{"compound": "Mg2HfIr2Ag", "space_group": "P4/mmm", "method": "r2SCAN, harmonic", "lowest optical phonon at Γ (negative if imaginary) by r2SCAN [cm⁻¹]": 78, "highest phonon at Γ without the LO shift by r2SCAN [cm⁻¹]": 293, "lowest phonon among the waves that double the cell (negative if imaginary) by r2SCAN [cm⁻¹]": 34, "most imaginary phonon (negative, or 0 if there is none) by r2SCAN [cm⁻¹]": 0, "top of the phonon spectrum by r2SCAN [cm⁻¹]": 301, "mean phonon frequency by r2SCAN [cm⁻¹]": 161}
{"compound": "Li2Ni9Si3O16", "space_group": "Cm", "method": "harmonic phonons (r2SCAN, with PBEsol+U's Born charges)", "lowest optical phonon at Γ (negative if imaginary) by r2SCAN [cm⁻¹]": 69, "highest phonon at Γ without the LO shift by r2SCAN [cm⁻¹]": 966, "lowest phonon among the waves that double the cell (negative if imaginary) by r2SCAN [cm⁻¹]": 35, "most imaginary phonon (negative, or 0 if there is none) by r2SCAN [cm⁻¹]": 0, "top of the phonon spectrum by r2SCAN [cm⁻¹]": 981, "mean phonon frequency by r2SCAN [cm⁻¹]": 405}
{"compound": "wurtzite GaP", "space_group": "P63mc", "experiment": "GaP (F-43m): highest zone-centre phonon 364.8 cm⁻¹ (far-infrared ellipsometry)", "method": "r2SCAN, harmonic", "lowest optical phonon at Γ (negative if imaginary) by r2SCAN [cm⁻¹]": 82, "highest phonon at Γ without the LO shift by r2SCAN [cm⁻¹]": 375, "lowest phonon among the waves that double the cell (negative if imaginary) by r2SCAN [cm⁻¹]": 69, "most imaginary phonon (negative, or 0 if there is none) by r2SCAN [cm⁻¹]": 0, "top of the phonon spectrum by r2SCAN [cm⁻¹]": 396, "mean phonon frequency by r2SCAN [cm⁻¹]": 251}
{"compound": "Na6Ho8O12(O2)3", "space_group": "P21/c", "method": "r2SCAN, harmonic", "lowest optical phonon at Γ (negative if imaginary) by r2SCAN [cm⁻¹]": 35, "highest phonon at Γ without the LO shift by r2SCAN [cm⁻¹]": 884, "lowest phonon among the waves that double the cell (negative if imaginary) by r2SCAN [cm⁻¹]": 16, "most imaginary phonon (negative, or 0 if there is none) by r2SCAN [cm⁻¹]": 0, "top of the phonon spectrum by r2SCAN [cm⁻¹]": 884, "mean phonon frequency by r2SCAN [cm⁻¹]": 294}
{"compound": "Ta4MoSe10", "space_group": "P-3m1", "method": "r2SCAN+rVV10, harmonic", "lowest optical phonon at Γ (negative if imaginary) by r2SCAN [cm⁻¹]": 13, "highest phonon at Γ without the LO shift by r2SCAN [cm⁻¹]": 300, "lowest phonon among the waves that double the cell (negative if imaginary) by r2SCAN [cm⁻¹]": -186, "frequency of the most imaginary phonon by r2SCAN with dispersion forces (negative, or 0 if there is none) [cm⁻¹]": -186, "top of the phonon spectrum by r2SCAN [cm⁻¹]": 300}
{"compound": "K2BeGeS4", "space_group": "C2", "method": "r2SCAN, harmonic", "lowest optical phonon at Γ (negative if imaginary) by r2SCAN [cm⁻¹]": 4, "highest phonon at Γ without the LO shift by r2SCAN [cm⁻¹]": 537, "lowest phonon among the waves that double the cell (negative if imaginary) by r2SCAN [cm⁻¹]": 27, "most imaginary phonon (negative, or 0 if there is none) by r2SCAN [cm⁻¹]": 0, "top of the phonon spectrum by r2SCAN [cm⁻¹]": 576, "mean phonon frequency by r2SCAN [cm⁻¹]": 218}
{"compound": "DyHgGa", "space_group": "P63mc", "method": "r2SCAN, harmonic", "lowest optical phonon at Γ (negative if imaginary) by r2SCAN [cm⁻¹]": 74, "highest phonon at Γ without the LO shift by r2SCAN [cm⁻¹]": 181, "lowest phonon among the waves that double the cell (negative if imaginary) by r2SCAN [cm⁻¹]": 47, "most imaginary phonon (negative, or 0 if there is none) by r2SCAN [cm⁻¹]": 0, "top of the phonon spectrum by r2SCAN [cm⁻¹]": 189, "mean phonon frequency by r2SCAN [cm⁻¹]": 110}
{"compound": "AgHg2GaTe4", "space_group": "I-42m", "method": "r2SCAN+rVV10, harmonic", "lowest optical phonon at Γ (negative if imaginary) by r2SCAN [cm⁻¹]": 19, "highest phonon at Γ without the LO shift by r2SCAN [cm⁻¹]": 198, "lowest phonon among the waves that double the cell (negative if imaginary) by r2SCAN [cm⁻¹]": 12, "most imaginary phonon (negative, or 0 if there is none) by r2SCAN [cm⁻¹]": 0, "top of the phonon spectrum by r2SCAN [cm⁻¹]": 205, "mean phonon frequency by r2SCAN [cm⁻¹]": 100}
{"compound": "CuPdTe2", "space_group": "P-3m1", "method": "r2SCAN, harmonic", "lowest optical phonon at Γ (negative if imaginary) by r2SCAN [cm⁻¹]": 70, "highest phonon at Γ without the LO shift by r2SCAN [cm⁻¹]": 170, "lowest phonon among the waves that double the cell (negative if imaginary) by r2SCAN [cm⁻¹]": 38, "most imaginary phonon (negative, or 0 if there is none) by r2SCAN [cm⁻¹]": 0, "top of the phonon spectrum by r2SCAN [cm⁻¹]": 174, "mean phonon frequency by r2SCAN [cm⁻¹]": 99}
{"compound": "CdAu2SnS4", "space_group": "P2/c", "method": "r2SCAN, harmonic", "lowest optical phonon at Γ (negative if imaginary) by r2SCAN [cm⁻¹]": 27, "highest phonon at Γ without the LO shift by r2SCAN [cm⁻¹]": 410, "lowest phonon among the waves that double the cell (negative if imaginary) by r2SCAN [cm⁻¹]": 16, "most imaginary phonon (negative, or 0 if there is none) by r2SCAN [cm⁻¹]": 0, "top of the phonon spectrum by r2SCAN [cm⁻¹]": 410, "mean phonon frequency by r2SCAN [cm⁻¹]": 181}
{"compound": "ScZr5CuTe2", "space_group": "Amm2", "system": "element: Te", "method": "r2SCAN+rVV10, harmonic", "lowest optical phonon at Γ (negative if imaginary) by r2SCAN [cm⁻¹]": 100, "highest phonon at Γ without the LO shift by r2SCAN [cm⁻¹]": 224, "lowest phonon among the waves that double the cell (negative if imaginary) by r2SCAN [cm⁻¹]": 65, "most imaginary phonon (negative, or 0 if there is none) by r2SCAN [cm⁻¹]": 0, "top of the phonon spectrum by r2SCAN [cm⁻¹]": 263, "mean phonon frequency by r2SCAN [cm⁻¹]": 155}
{"compound": "NiGa12O19", "space_group": "R-3", "method": "harmonic phonons (r2SCAN, with PBEsol+U's Born charges)", "lowest optical phonon at Γ (negative if imaginary) by r2SCAN [cm⁻¹]": 115, "highest phonon at Γ without the LO shift by r2SCAN [cm⁻¹]": 767, "lowest phonon among the waves that double the cell (negative if imaginary) by r2SCAN [cm⁻¹]": 77, "most imaginary phonon (negative, or 0 if there is none) by r2SCAN [cm⁻¹]": 0, "top of the phonon spectrum by r2SCAN [cm⁻¹]": 798, "mean phonon frequency by r2SCAN [cm⁻¹]": 388}